V₂W₃N₅ (P6̄m2, #187), uniaxial [0001] strain of +1.2%; vdW-DF-cx; mean density of states in a window of roughly ±0.2 eV centred on E_F 0.369 states/eV per atom
Si₂CGe (R3m, #160), under biaxial strain of -1% in the (0001) plane; GFN1-xTB (tight binding); average volume per atom 16.3 Å3/atom
ordered Hg₂Sn₀.₅Ge₀.₅Se₄ (C2, #5), [010] axis strained by +3.6%, remaining dimensions unchanged; PBE; nearest-neighbor distance averaged over all atoms 2.570 Å; shortest bond length from Sn to its first coordination sphere 2.589 Å; first-shell Sn bond distance (max.) 2.591 Å
AuCu₆ (R3̄m, #166), uniaxial [0001] strain of -1.5%; RPBE; calculated E_g 0.00 eV
ZrS2, sheet; PBE (remark: without LO-TO splitting); highest-frequency Γ mode without LO–TO splitting 336 1/cm
HfPtS₂Se₂ (Pm, #6), strained +1.5% in shear between [010] and [100]; PBE+D3(BJ); ΔE vs. the undeformed cell 0.224 meV/atom; τ 0.223 GPa
Sn₃PtSe₈ (C2/m, #12), +1% biaxial strain parallel to (001), zero out-of-plane strain; rev-vdW-DF2; nearest-neighbor distance averaged over all atoms 2.624 Å; shortest bond length from Pt to its first coordination sphere 2.541 Å; first-shell Pt bond distance (max.) 2.542 Å
ordered In₀.₅Al₀.₅BSb₂ (Cm, #8), under biaxial strain of -1% in the (001) plane; PBEsol; mean density of states in a window of roughly ±0.2 eV centred on E_F 0.133 states/eV per atom; ΔE vs. the undeformed cell 1.794 meV/atom; average in-plane stress (σ_xx + σ_yy)/2 (tensile > 0) -1.198 GPa
Sc₃C₂F (P3̄m1, #164), P3m1 ordering, 17% unlike pairs; r2SCAN; E_f -1.21 eV atom⁻¹
In₃Ga₂AlN₆ (Cm, #8), under 4 GPa; PBE; average volume per atom 13.3 Å3/atom
Ti₂VC₂Si (P6₃mc, #186); PBE; average volume per atom 11.5 Å3/atom
Cd₃SeTe₂ (Cm, #8), Cm ordering, 44% unlike pairs; PET-OMAD-S (machine-learned potential); average volume per atom 32.1 Å3/atom
ordered Zr₀.₂₅Ti₀.₇₅O₂ (C222, #21), uniaxial [010] strain of +0.5%; PBE; average volume per atom 12.4 Å3/atom
ordered Hg₀.₅Cd₀.₅Se₀.₅Te₀.₅ (P222₁, #17); r2SCANh (remark: doubtful: it includes the strain energy of another functional's geometry); total energy with respect to the Pmm2-ordered phase -0.681 meV/atom
CsCdBr₃ (P6₃/mmc, #194); PBE0; calculated E_g 4.67 eV; vs lab value: optical gap 4.1 eV (experimental value quoted from earlier work)
Zn₃SSeTe (P3m1, #156); Stillinger-Weber (force field); average volume per atom 23.8 Å3/atom
hcp Ni (P63/mmc); revPBE (remark: doubtful); magnetic moment 0.61 μ_B/atom; vs lab value: Ni (Fm-3m): saturation moment per atom 0.6 μB (bulk value)
Pb2MoO5 (C2/m), +3% uniaxial strain along [100], other dimensions held; HSE06@PBE; calculated E_g (direct) 4.244 eV
Al₂B₄N₅Sb (Amm2, #38); PBE+D3(BJ) (remark: doubtful); directionally averaged hole effective mass (harmonic mean) 0.396 m_e
α-MnS, lattice parameters set to MnSe values; PBEsol; mean density of states in a window of roughly ±0.2 eV centred on E_F 0.454 states/eV per atom; average v_F 4.791 10⁵ m/s; near-E_F spin polarization 13.60 %; maximum atom-resolved spin moment 4.256 μ_B; vs lab value: unstrained MnS (α, Fm-3m): ordered moment 5 μB (for Mn, 4.2 K)
Zr₃S₅Se (P3m1, #156); PET-OMAD-S+D3(BJ) (machine-learned potential); E_f -1.63 eV atom⁻¹
SnBiSbTe4, sheet; LAK; calculated E_g 0.92 eV
cotunnite SrF₂; r2SCAN; directionally averaged hole effective mass (harmonic mean) 2.323 m_e
Pb3ZrTi2O9 (P4mm), +2.25% biaxial strain in the (001) plane, other dimensions held; PBE; nearest-neighbor distance averaged over all atoms 2.048 Å; shortest bond length from Zr to its first coordination sphere 1.915 Å; first-shell Zr bond distance (max.) 2.106 Å
ordered In₀.₂₅Ga₀.₂₅Al₀.₅N (P6̄m2, #187), under 2 GPa; PET-OMAD-S+D3(BJ) (machine-learned potential); average volume per atom 11.2 Å3/atom
CPb₃ (P4̄m2, #115); PET-MAD-S 1.6 (machine-learned potential); average volume per atom 27.7 Å3/atom
NbS2 (I41/amd); PBEsol; crystallographic density D_x 4.711 g cm⁻³; nearest-neighbor distance averaged over all atoms 2.410 Å; lattice parameter a 4.815 Å; c 9.550 Å; average of the 3 shortest interatomic distances from the S site 2.439 Å; vs lab value: NbS2 (phase not stated): density 4.4 g/cm³
Ti3HfCN3 (R3m); PET-OMat-S (machine-learned potential) (remark: without LO-TO splitting); highest-frequency Γ mode without LO–TO splitting 656 1/cm
Ag5BiS4 (Cmc21); WC; directionally averaged hole effective mass (harmonic mean) 1.017 m_e
TaSi₅C₆ (P3m1, #156), under biaxial strain of +2% in the (0001) plane; PBE (remark: doubtful); ΔE vs. the undeformed cell 13.02 meV/atom
ordered Zn₀.₅Cd₀.₅Se (P3m1, #156); PBE; average electron effective mass 0.07 m_e
GeSi5N8 (I-4), +2.25% biaxial strain in the (100) plane; HSE06@PBE; calculated E_g (direct) 4.941 eV